Simulation summary

TPSS gives Mg2Ni (Fm-3m) a D(E) averaged from about 0.2 eV below to about 0.2 eV above EF of 0.397 states/eV per atom and a mean magnitude of the group velocity on the Fermi surface of 7.591 10⁵ m/s.

PET-OMat-S (machine-learned potential) predicts that rock-salt InN (Fm-3m) has a compression modulus of 150 GPa. When it is measured, the bulk modulus is 170 GPa.

HSE06@PBE gives Au8O3S (P-42m) (+1.6% biaxial strain in the (001) plane, other dimensions held) a calculated min. direct gap of 1.372 eV.

GGA-PBEsol gives W3MoSi8 (P2/m) (-3% biaxial strain in the (010) plane) a volume of 12.7 Å^3/atom.